First-principles data

Calculations on a neutral Al antisite on the Ru site (Al(Ru)) in NbRu2Al (Fm-3m) (32-atom cell, from the pure elements) with GGA-PBEsol (remark: doubtful: it includes the strain energy of another functional's geometry) yield a ΔE_f of 1.34 eV.
With r²SCAN, we obtain for P substituting for Sb (next to 1 Al and 3 Ga) in GaAl2Sb3 (P3m1) (1 in 12) an energy of substitution of -0.18 eV.
With PET-OMat-S (machine-learned potential), we obtain for IrPt3Ag4 (P-6m2) an E_f of 0.08 eV atom⁻¹.
Calculations on a Ni atom occupying an Al lattice site (Ni(Al)) (next to 6 Al and 6 Mg) in MgAl2 (Cmcm) (1 in 24) with revTPSS yield a density of electronic states g(E) within roughly 0.4 eV on either side of the Fermi level of 0.419 states/eV per atom.
Calculations on the (100) face of YZnAsO (P4/nmm) (4.0 Å film) with DFT-LDA (remark: doubtful: it includes the strain energy of another functional's geometry) yield a surface energy of 0.97 J/m^2.
Calculations on Li substituting for Zn in InGaZnO4 (R3m) (1 in 4) with DFT-LDA (remark: doubtful: it includes the strain energy of another functional's geometry) yield an energy of substitution of 1.12 eV.
Calculations on CoCu (P2/m) with MEAM (force field) yield a G_H of 67.43 GPa and a VRH-averaged elastic modulus E of 179.8 GPa.
With HSE06@PBE, we obtain for a sheet of Sb2AsPO8 (remark: doubtful) an EA of 2.37 eV.
With PET-MAD-S 1.6 (machine-learned potential), we obtain for a Pb atom occupying a Sn lattice site (Pb(Sn)) (next to 6 Au) in AuCuSn2 (P-6m2) (1 in 16) an energy of substitution of 0.15 eV.
Calculations on Sc9Al9S2N16 (Cm) (middle pair) with LAK (remark: doubtful: it includes the strain energy of another functional's geometry) yield a pair interaction energy (negative = attractive) of -1.647 eV.
Calculations on TiSiN2O (Cc) with GGA-PBE (remark: doubtful: it includes the strain energy of another functional's geometry) yield an E_f of -1.63 eV atom⁻¹.
Calculations on γ-P3N5 (Imm2) with AM05 (remark: doubtful) yield a reciprocal of the direction-averaged inverse hole effective mass of 0.998 m_e.
With rev-vdW-DF2, we obtain for a neutral H interstitial in H2MnO2 (C2/m) (30-atom cell) (remark: doubtful) a total magnetic moment per cell of 0.048 μ_B and a maximum spin magnetic moment on a single atom of 4.421 μ_B.
Calculations on a (001) film of LiI (about 15 Å thick, with Cu for the outermost Li) with GGA-PBEsol yield an EA of 4.40 eV.
With DFT-LDA, we obtain for a vanadium atom occupying a Hf lattice site in a sheet of HfNCl (1 in 8) (remark: doubtful) a work function of 5.57 eV.
Calculations on PdSeS (Pca2_1) with SCAN (remark: doubtful: it includes the strain energy of another functional's geometry) yield an E_f of -0.33 eV atom⁻¹.
With PET-OMAD-S (machine-learned potential), we obtain for MgCdSSe (Pmm2) a V/N of 25.3 A^3/atom.
Calculations on the (11-20) face of TlGaPAs (P3m1) (10.2 Å film) with DFT-LDA yield an IP of 5.01 eV.
With RPBE, we obtain for the (11-20) face of RhCo (P-6m2) (4.0 Å film) a density of electronic states g(E) within roughly 0.2 eV on either side of the Fermi level of 1.323 states/eV per atom, a spin polarisation of the electronic states near the Fermi level of -23.22 % and a maximum spin magnetic moment on a single atom of 2.053 μ_B.
Calculations on KAg2SbS4 (I-42m) with GGA-PBE yield a cell parameter a of 6.797 Å and a unit-cell parameter c of 9.200 Å. As measured, it has a = 6.886, c = 8.438 Å (diffraction).
Calculations on ordered Ta0.5Nb0.5Co2 (F-43m) with GGA-PBEsol yield a density of electronic states g(E) within roughly 0.4 eV on either side of the Fermi level of 1.457 states/eV per atom.
With GGA-PBE, we obtain for the (110) surface of BeZnSe2 (I-42d) (9.7 Å film) a calculated energy gap of 2.49 eV.
With DFT-LDA, we obtain for ordered Ta0.25Nb0.75P (C2) an E_f of -1.10 eV atom⁻¹.
Calculations on the (100) face of GaAl2PAs2 (I-4m2) (8.0 Å film) with GGA-PBE yield an IP of 5.28 eV.
With HSE06@PBE, we obtain for a neutral F interstitial in MgZnO2 (R-3m) (28-atom cell) a calculated largest energy gap near the Fermi level of 3.111 eV, a calculated HOMO-LUMO gap of 3.111 eV, a total magnetic moment per cell of 1 μ_B and a maximum spin magnetic moment on a single atom of 0.306 μ_B. Experiment gives Mg0.5Zn0.5O (alloy) a band gap of 4.5 eV (film, metastable solid solution).
With PBEsol+D3(BJ), we obtain for a sheet of CdHgBr4 (C2/m) (1 layer) an average electron effective mass of 0.49 m_e.
With PBE+D3(BJ), we obtain for a neutral Se antisite on the S site (Se(S)) (site 3 of 7) in Mo3VS7Se (Cm) (24-atom cell) a mean radial displacement of the defect's first coordination shell (positive outward) of 0.051 Å and a maximum host-atom displacement Δr_max of 0.052 Å.
With PET-OMat-S (machine-learned potential), we obtain for TaIrCo2 (P4/mmm) a bulk modulus of 257 GPa.
Calculations on a neutral Mo vacancy defect (Vac(Mo)) (site 1 of 3) in NbMo3S7Se (P3m1) (36-atom cell) with GFN1-xTB (tight binding) (remark: doubtful: it relaxed to a cell whose proportions differ from the given one's by over 8%) yield a density of electronic states g(E) within roughly 0.4 eV on either side of the Fermi level of 0.436 states/eV per atom.
Calculations on the (100) face of GaAl2 (C2/m) (21.1 Å film) with GGA-PBEsol yield a surface energy of 0.76 J/m^2.
Calculations on the (010) face of Ge3SSeTe (Cm) (4.0 Å film) with GGA-PBE yield an IP of 5.02 eV.
With GGA-PBEsol, we obtain for N substituting for O (site 1 of 6) in HfZr3O8 (Amm2) (12.5% N) a calculated largest energy gap near the Fermi level of 2.773 eV and a calculated HOMO-LUMO gap of 0.102 eV.